| crystal | symmetry | system | measured | functional | result |
|---|---|---|---|---|---|
| CoV3 | Pm-3n | ruthenium atom occupying a vanadium lattice site, 1-in-24 replacement | - | r2SCAN | lattice constant a 4.618 Å; mean distance from the doped site to its 14 nearest neighbours 2.692 Å; change in volume per atom 0.137 % |
| WC-type HfS | P-6m2 | - | a = 3.375, c = 3.435 Å (hexagonal) | r2SCAN | lattice constant a 3.393 Å; lattice constant c 3.435 Å |
| Al5NiSc3 | P-62m | - | - | r2SCAN | lattice constant a 6.690 Å; lattice constant c 4.077 Å; density 3.452 g/cm³; mean distance to the nearest neighbour 2.631 Å; shortest distance between two atoms 2.562 Å |
| Zr3Se | I-4 | - | - | r2SCAN | lattice constant a 11.10 Å; lattice constant c 5.393 Å; density 7.047 g/cm³; mean distance to the nearest neighbour 2.767 Å; shortest distance between two atoms 2.756 Å |
| AgBa4In | P4/mmm | - | - | r2SCAN | lattice constant a 4.206 Å; lattice constant c 15.74 Å |
| HfZr2TiSi8 | Amm2 | Ta substituting for Zr, 25% Ta | - | r2SCAN | lattice constant a 7.257 Å; lattice constant b 3.621 Å; lattice constant c 14.36 Å; mean distance from the doped site to its 10 nearest neighbours 2.758 Å; change in volume per atom -1.715 % |
| Magnéli phase O11Ti6 | - | - | a = 5.552 Å (X-ray diffraction, on the paper's own axes) | r2SCAN | lattice constant a 5.557 Å; lattice constant b 7.114 Å; lattice constant c 9.722 Å |
| CuO3Sr2 | Immm | magnesium atom occupying a copper lattice site, 1-in-5 replacement | - | r2SCAN | lattice constant a 3.498 Å; lattice constant b 3.934 Å; lattice constant c 12.70 Å; mean distance from the doped site to its 4 nearest neighbours 1.995 Å; change in volume per atom 0.678 % |
| Al8Mo3 | C2/m | tungsten atom occupying a molybdenum lattice site (11-fold site), 1-in-9 replacement | - | r2SCAN | lattice constant a 9.166 Å; lattice constant b 3.636 Å; lattice constant c 10.02 Å; mean distance from the doped site to its 11 nearest neighbours 2.744 Å; change in volume per atom -0.003 % |
| ClCuINa | P3m1 | - | - | r2SCAN | lattice constant a 4.367 Å; lattice constant c 6.958 Å |
| CaRh2Si2 | I4/mmm | gallium atom occupying a silicon lattice site, 1-in-10 replacement | - | r2SCAN | lattice constant a 4.089 Å; lattice constant c 10.02 Å; mean distance from the doped site to its 5 nearest neighbours 2.494 Å; change in volume per atom 0.980 % |
| AuPt2Sc3 | P4/mmm | - | - | r2SCAN | lattice constant a 3.299 Å; lattice constant c 10.07 Å |
| NbS2Te2W | - | selenium atom occupying a sulfur lattice site (next to 2 Nb and 1 W) in a sheet, 1-in-12 replacement | - | r2SCAN | lattice constant a 3.425 Å; lattice constant b 5.936 Å; height between the outermost atoms 3.955 Å; mean distance from the doped site to its 3 nearest neighbours 2.572 Å; change in area per atom 0.264 % |
| Cu2MgO3 | Pmmn | carbon atom occupying an oxygen lattice site (5-fold site), 8.33% C doping | - | r2SCAN | lattice constant a 4.031 Å; lattice constant b 9.347 Å; lattice constant c 3.215 Å; mean distance from the doped site to its 5 nearest neighbours 2.028 Å; change in volume per atom 1.336 % |
| Ag2Pd9Sc | P4/mmm | cadmium atom occupying a silver lattice site, 1-in-8 replacement | - | r2SCAN | lattice constant a 3.965 Å; lattice constant c 11.88 Å; mean distance from the doped site to its 12 nearest neighbours 2.812 Å; change in volume per atom 0.219 % |
| Br2CaH | P-1 | tellurium atom occupying a bromine lattice site (site 2 of 2), 1-in-16 replacement | - | HSE06 | lattice constant a 4.364 Å; lattice constant b 7.422 Å; lattice constant c 10.35 Å; mean distance from the doped site to its 3 nearest neighbours 3.143 Å; change in volume per atom 5.685 % |